Simulation summary

1. InP: InP with 1 P, 1 Si, 1 Zn and 1 H added, and 2 In removed, structure b69a34: PBEsol E − E<sub>start</sub> -0.24 eV
2. ZrBi [Cmcm]: DFT (r2SCAN) volume 25 A^3/atom; vs expt.: volume = 24.80 Å³/atom (293 K, diffraction)
3. NdNiBN [P4/nmm], (001) surface: RPBE E<sub>ad</sub> of C using RPBE 3.35 eV
4. TiC on 2.1 nm HfO2 and 0.5 nm SiO2, oxygen plane with 3 vacant, contact plane with 4 vacant, second plane with 3 N: DFT (PBEsol) work of separation W<sub>sep</sub> 9.78 J m⁻²
5. VCr [P4/nmm], (110) surface, no spin: DFT (PBE) electron work function 4.7 eV
6. RbSiN2H [Cmce]: r²SCAN+rVV10 D<sub>calc</sub> 3.57 g/cm³, energy relative to competing phases -20 meV/atom, E<sub>coh</sub> 4.36 eV/atom
7. Na<sub>3</sub>InCl<sub>6</sub> [P-31c]: r²SCAN+rVV10 volume 25 A^3/atom
8. NiPt<sub>2</sub>B<sub>2</sub> [R-3m]: DFT (PBE) total magnetic moment per atom 0.0 μB/atom
9. RbTaWO<sub>6</sub> [Imma]: DFT (r2SCAN) D<sub>calc</sub> 6.53 g/cm³, energy relative to competing phases 10 meV/atom, E<sub>coh</sub> 6.44 eV/atom
10. Th<sub>2</sub>ZrNi<sub>4</sub> [Immm]: DFT (PBE) formation enthalpy -0.4 eV/atom
11. LiYS<sub>2</sub> [R-3m], P substituting for S (PS): the study of a defect (r²SCAN+rVV10, against HSE06's band edges) mid-gap defect formation energy in the most favourable chemical-potential limit 1.40 eV, luminescence peak position 1.12 eV, classical energy barrier to non-radiative capture at the defect 0.52 eV
12. Ti<sub>3</sub>Ge<sub>3</sub>Sb<sub>2</sub>S [P4/nmm]: DFT (r2SCAN) D<sub>calc</sub> 6.60 g/cm³, energy relative to competing phases 59 meV/atom, E<sub>coh</sub> 4.35 eV/atom, density of states at the Fermi level 0.30 per eV per atom